First-principles data

Q: What does DFT-r2SCAN give for orthorhombic Sn2SrSe4 [Ama2]?
A: The cell volume per atom is 30.5 Å³/atom.
Measurements on Sn2SrSe4 (Fdd2) find a volume of 28.99 Å³/atom (293 K, diffraction).

Q: What does r²SCAN+D4 give for SeO2 [Ama2]?
A: The cell volume per atom is 14.1 Å³/atom.
When SeO2 (P42/mbc) is measured, the volume is 14.58 Å³/atom (139 K, diffraction).